formula; space group; system; method; remark; calculated band gap [eV]; experimental value
rock-salt CaSe; -; -; GW (G0W0 from PBE); -; 3.58; band gap 3.85 eV
Li3P; Fm-3m; -; GW (G0W0 from PBE); -; 2.36; -
In2AlN3; P-3m1; -; HSE06@PBE; -; 2.16; -
SnSiO4; I-4; uniaxial [001] strain of -3.6%, laterally clamped; GLLB-SC; -; 6.46; -
AlInPAs; Pmm2; -; PBEsol+D3(BJ); -; 1.02; -
Li4SO; P4/mmm; -; DFT-r2SCAN; -; 3.26; -
FeNbSb; F-43m; at 12 GPa; DFT (LDA); -; 0.52; FeNbSb (F-43m) at ambient pressure: band gap 0.51 eV (at an unstated temperature, from high-temperature transport measurements)
Pb2ZnSe2Te; I4/mmm; on the lattice of Pb2SnSe2Te; SCAN; -; 0.00; -
W2BSi; P-6m2; fixed W2CSi cell; DFT (LDA); -; 0.00; -
wurtzite BN; -; at 7.5 GPa; HSE06@PBE; -; 6.53; BN (hexagonal, P63/mmc) at ambient pressure: band gap 6.0 eV
B3N2P; Imm2; -; r2SCAN+rVV10; -; 1.00; -
CsCl; R-3m; -; HSE06@PBE; -; 6.65; CsCl (Pm-3m): band gap 8.3 eV
RhPtAl2; P4/mmm; -; DFT (LDA); -; 0.00; -
CoSn; Pm-3m; on the lattice of CoGa; DFT-r2SCAN; -; 0.00; unstrained CoSn (P6/mmm): band gap 0 eV (metallic, no gap)
NbTa3; Fm-3m; -; DFT-PBE; -; 0.00; -
Cd3Hf; I4/mmm; -; DFT-r2SCAN; -; 0.00; -
AlRhNi; P3m1; -; DFT-PBEsol; -; 0.00; -
hexagonal LiO; -; -; GW (G0W0 from PBE); -; 5.31; optical gap 3.0 eV (powder, 295 K, UV/Vis diffuse reflectance)
B2NP; P-4m2; -1% [001] uniaxial strain; HSE06@PBE; -; 1.33; -
SrAs2O6; P-31m; fixed SrSb2O6 cell; DFT-PBE; -; 1.40; -
Al3P2N; P3m1; -; DFT-PBEsol; doubtful: the gap is so narrow that the bands may be crossed or inverted; 0.02; -
Li2NaSb; Fm-3m; -; HSE06@PBE; -; 1.24; -
BiLaSr; Imm2; -; r2SCAN+rVV10; -; 0.00; -
BaMg2Sb2; P-3m1; on the lattice of BaMg2Bi2; DFT-PBEsol; -; 0.85; -